hexagonal WMo3S8 [P-6m2, No. 187], oxygen atom occupying a sulfur lattice site (O_S) (site 1 of 4), 1 in 24
functional: rVV10
ΔE_sub: -1.3 eV

tetragonal PbZnPF [P4/nmm, No. 129], (100) surface, 7.9 Å film
functional: GLLB-SC
calculated Eg: 2.3 eV

TiS3, free-standing 2D crystal
functional: DFT-PBEsol
E_vac − E_CBM: 5.2 eV

hexagonal-diamond Ge
functional: DFT-PBEsol
mean atomic volume: 23 Å³ per atom
lab value: Ge (Fd-3m): volume 22.64 Å³/atom (298 K, diffraction)

orthorhombic HfSnO4 [Cmmm, No. 65], (010) surface, 10.4 Å film
functional: DFT-PBE
mean NN distance: 2.038 angstrom
slab thickness between the outermost nuclei: 9.608 angstrom
shortest interatomic contact: 1.990 angstrom

tetragonal AlGaP2 [P-4m2, No. 115], neutral vacancy on the gallium sublattice (V_Ga), 32-atom cell, from the pure elements
functional: DFT-PBE
remark: doubtful: it includes the strain energy of another functional's geometry
formation energy: 4.5 eV

monoclinic SnGeTe2 [Cm, No. 8], (010) surface, 4.3 Å film
functional: DFT-PBE
calculated Eg: 0.5 eV

SiO2 [P1], Sb substituting for Si (site 3 of 4), 1 in 8
functional: DFT (LDA)
remark: doubtful: it includes the strain energy of another functional's geometry
ΔE_sub: 6.6 eV

orthorhombic TiWAs2 [Imm2, No. 44], neutral vacancy on the arsenic sublattice (V_As) (next to 2 Ti and 4 W), under +1% of biaxial strain in the (010) plane ({100} on the underlying tetragonal axes), 36-atom cell
functional: vdW-DF2
calculated HOMO-LUMO gap: 0.000 eV

rhombohedral KO3Br [R3m, No. 160], (11-20) surface, 14.8 Å film
functional: DFT-r2SCAN
valence band maximum below the vacuum level: 6.7 eV

Ta2WSi6 [C222], (001) surface, 13.0 Å film
functional: DFT-PBE
remark: doubtful: it includes the strain energy of another functional's geometry
surface energy σ: 2.3 J m-2

hexagonal BiTeCl [P63mc, No. 186], free-standing 2D crystal, 3 layers
functional: r²SCAN+D3(BJ)
remark: doubtful
valence band maximum below the vacuum level: 7.1 eV

TaNbAs4 [Cm], (010) surface, 10.1 Å film
functional: r²SCAN+rVV10
vacuum work function: 4.6 eV

hexagonal PdNiSi [P-62m, No. 189], germanium atom occupying a silicon lattice site (Ge_Si) (next to 3 Ni and 6 Pd), 16.7% Ge
functional: DFT-r2SCAN
D(E) averaged from about 0.4 eV below to about 0.4 eV above EF: 0.263 states/eV per atom

rhombohedral InGaO3 [R-3, No. 148]
functional: HSE06@PBE
calculated Eg: 3.3 eV
lab value: InGaO3 (β-Ga2O3 type, C2/m): band gap 3.3 eV (approximate)

tetragonal FeCo2PtNi4 [P-4m2, No. 115], neutral vacancy on the platinum sublattice (V_Pt), 32-atom cell
functional: DFT-PBEsol
D(E) averaged from about 0.4 eV below to about 0.4 eV above EF: 1.147 states/eV per atom
spin polarization near the Fermi level: -56.96 %
total spin magnetic moment of the cell: 35.41 μB
maximum local spin moment: 2.744 μB